Computed values

At the DFT-HSE06 level, MgZnSiO4 (Imma) shows a computed least direct gap of 4.86 eV.
In the lab, Ga2S3 (Cc) shows a band gap of 3.05 eV (monoclinic, single crystal, 300 K, thermoreflectance). According to DFT-HSE06, monoclinic gallium(III) sulfide (Cc) has a computed least direct gap of 2.94 eV.
In the lab, GaN (P63mc) shows a band gap of 3.42 eV (wurtzite, 300 K). At the DFT-HSE06 level, wurtzite gallium nitride (P63mc) shows a computed least direct gap of 3.20 eV.
At the DFT-HSE06 level, Cd2SiO4 (Fddd) shows a computed least direct gap of 3.32 eV and a computed band gap with spin-orbit coupling of 3.21 eV.
At the DFT-HSE06 level, malayaite (CaO5SiSn) shows a computed least direct gap of 5.43 eV.
At the DFT-r2SCAN level, boron arsenate (C2221) shows a computed least direct gap of 5.01 eV.
According to DFT-HSE06, Mg3HgSe4 (Pmn21) has a computed least direct gap of 2.57 eV and a computed band gap with spin-orbit coupling of 2.45 eV.
According to DFT-HSE06, AlCuI4 (I-4) has a computed least direct gap of 3.84 eV and a computed band gap with spin-orbit coupling of 3.56 eV.